DFT results

Ba₂TiSnO₆ (barium titanium tin oxide) [P4/mmm, no. 123]
functional: LDA
computed energy band gap: 2.4 eV

In4As3Sb [Amm2], -4.5% biaxial strain in the (001) plane
functional: HSE06
remark: doubtful: the step to a band edge, which was taken from another method's bands, may not hold here
computed energy band gap: 0.0 eV

Pt₃Sb (platinum antimonide) [I4/mmm, no. 139]
functional: r2SCAN
computed energy band gap: 0.0 eV

Ge₂ZrSnO₆ [R3m, no. 160], under biaxial strain of +2% in the (101̄0) plane
functional: LAK
computed energy band gap: 2.6 eV

Cs2CdSe2O6 [R-3m]
functional: SCAN
computed energy band gap: 4.3 eV

Sr₂ZrTiO₆ (strontium zirconium titanium oxide) [P4/mmm, no. 123]
functional: r2SCAN
computed energy band gap: 2.9 eV

MoSSe, two-dimensional crystal, under an in-plane biaxial strain of +1%
functional: GFN1-xTB (tight binding)
computed energy band gap: 1.1 eV

BaSnHf2O6 [P4/mmm]
functional: HSE06@PBE
computed energy band gap: 4.3 eV

ScInGaN3 [P3m1], -2.4% biaxial strain in the (10-10) plane, other dimensions held
functional: HSE06
computed energy band gap: 2.9 eV

Al₂ScBN₄ [Pm, no. 6], in the unit cell of GaAl₂BN₄
functional: PBE0
computed energy band gap: 5.2 eV

WMoS4 [P-3m1]
functional: PBE0
computed energy band gap: 1.9 eV
experimental value: WMoS4 (alloy, P63/mmc): band gap = 1.4 eV (photoluminescence at ambient conditions)

Sn₃CdO₄ (tin cadmium oxide) [C2/m, no. 12]
functional: rev-vdW-DF2
computed energy band gap: 0.6 eV